According to PBEsol, cubic Fr2TeCl6 (Fm-3m, #225) (+0.8% biaxial strain in the (110) plane) has a mean atomic volume of 33 A^3/atom. According to PBEsol, monoclinic V9Nb2 (C2/m, #12) (at 3 GPa) has a density of electronic states g(E) within roughly 0.4 eV on either side of the Fermi level of 1.539 states/eV per atom. According to GLLB-SC, orthorhombic Zn8SeTe7 (Pmm2, #25) (+1.2% shear strain between [100] and [001]) has a theoretical band gap of 1.7 eV. At the r2SCAN level, tetragonal Sr2VSe4 (I4/mmm, #139) shows a ΔEf of -1.5 eV per atom. At the PBEsol level, orthorhombic B4BiAsSb2 (Amm2, #38) shows a mean atomic volume of 17 A^3/atom. At the PET-OMAD-S (machine-learned potential) level, monoclinic Cd4ZnSTe4 (Cm, #8) shows a frequency of the lowest Γ-point optical mode (negative values denote imaginary frequencies) of 31.37 cm^-1. At the r2SCAN level, trigonal V2PdAuS4 (P-3m1, #164) shows a mean atomic volume of 16 A^3/atom. At the r2SCAN level, Ag3AuZn2O8 (P-1) (on the lattice of Ag3AuCd2O8) shows a theoretical band gap of 1.0 eV. At the PET-OMat-S (machine-learned potential) level, tetragonal Co2SSe (I-42d, #122) shows a mean atomic volume of 17 A^3/atom. According to r²SCAN+D3(BJ), orthorhombic In3B3N4P2 (Amm2, #38) has a crystal density of 4.457 g cm⁻³, an average nearest-neighbour interatomic distance of 1.722 Å, an a-axis length of 5.277 Å, a unit-cell edge length b of 2.856 Å, a unit-cell edge length c of 24.46 Å and a d_avg (P site to first-shell neighbours) of 2.453 Å. According to BLYP, tetragonal Pt2Pd8MgInGe2 (I4/mmm, #139) (+2.4% biaxial strain in the (001) plane) has a density of electronic states g(E) within roughly 0.4 eV on either side of the Fermi level of 0.523 states/eV per atom. At the PET-OMat-S (machine-learned potential) level, rhombohedral Bi6WO12 (R-3, #148) shows a mean atomic volume of 16 A^3/atom. At the r2SCAN level, CoPdZrSi2 (C2) shows a crystal density of 7.155 g cm⁻³, an average nearest-neighbour interatomic distance of 2.394 Å, an a-axis length of 5.398 Å, a unit-cell edge length b of 16.18 Å, a unit-cell edge length c of 5.667 Å and a conventional unit-cell parameter β of 118.4 degrees. At the HLE17 level, trigonal Cs2PuCl6 (cesium hexachloroplutonate(IV)) (P-3m1, #164) shows a maximum local spin moment of 4.662 μ_B. At the r2SCAN level, monoclinic Cd5Hg2STe6 (Cm, #8) (+2.4% biaxial strain in the (001) plane, other dimensions held) (remark: doubtful: two programs disagree under PBEsol) shows a strain energy per atom of 10.09 meV atom⁻¹. According to HSEsol, rhombohedral Mg2AlBiO6 (R3, #146) (+1.6% biaxial strain in the (0001) plane, other dimensions held) has a theoretical band gap of 3.0 eV. According to mTASK, tetragonal Pb2Mg2SSe3 (P4mm, #99) (at 1.5 GPa) has an electron effective mass of 0.35 mₑ. According to r2SCAN, tetragonal LaPt2Ga2 (P4/nmm, #129) has a crystal density of 11.38 g cm⁻³, an average nearest-neighbour interatomic distance of 2.678 Å, an a-axis length of 4.330 Å, a unit-cell edge length c of 10.40 Å and a d_avg (Pt site to first-shell neighbours) of 2.546 Å. According to PBEsol, tetragonal VS (vanadium(II) sulfide) (I41md, #109) has a mean atomic volume of 13 A^3/atom. Measurements on VS (P63/mmc) find a volume of 14.21 Å³/atom (diffraction). At the r²SCAN+D3(BJ) level, monoclinic ZrPtS4 (P2/m, #10) (+1% biaxial strain in the (100) plane) shows a hole effective mass mh* harmonically averaged over directions of 0.667 mₑ, a strain energy per atom of 1.803 meV atom⁻¹ and a mean in-plane stress σ∥ (positive = tensile) of 1.455 GPa. According to PET-MAD-S 1.6 (machine-learned potential), monoclinic InSbCl6 (C2/m, #12) (remark: without LO-TO splitting) has a maximum zone-center phonon frequency (no LO-TO splitting) of 304 cm^-1. According to PET-MAD-S 1.6 (machine-learned potential), orthorhombic KAgO2 (Pmmm, #47) has a mean atomic volume of 16 A^3/atom. According to MACE-MPA-0 (machine-learned potential), rhombohedral Ru2RhAl4 (R-3m, #166) has a mean atomic volume of 15 A^3/atom. According to HSE06+D3, C8H12S4 (P-1) (at 1.5 GPa) (remark: doubtful) has an electron effective mass of 1.82 mₑ. According to HSE06, orthorhombic BaPbSn2O6 (Pmm2, #25) has a theoretical lowest direct bandgap of 3.304 eV. According to RS-DDH, rhombohedral IrBO3 (R-3c, #167) has a theoretical lowest direct bandgap of 3.230 eV and a median of the optical transition energies of 8.645 eV. According to HSE06, hexagonal TaNb2WTe8 (P-6m2, #187) has a density of electronic states g(E) within roughly 0.4 eV on either side of the Fermi level of 0.465 states/eV per atom. At the LDA (VWN)+SOC level, rhombohedral Ta2NbMo3 (R-3m, #166) (on the lattice of Hf2NbMo3) shows a theoretical band gap of 0.0 eV. According to WC, tetragonal IrPt4Ni3 (I4/mmm, #139) has a net magnetization of 0.3 μB per atom. According to PBEsol, tetragonal MnPt9Au2 (P4/mmm, #123) (-0.75% biaxial strain in the (100) plane) has a net magnetization of 0.4 μB per atom. According to r2SCAN, rhombohedral Al7PAs6 (R3m, #160) (-1% biaxial strain in the (0001) plane) has an electron effective mass of 0.32 mₑ. According to HSE12s, orthorhombic ScZnAlSn (Pmmm, #47) has a transverse sound velocity vt of the polycrystalline aggregate of 2.726 km s⁻¹ and a Debye characteristic temperature from elastic data of 338.6 K.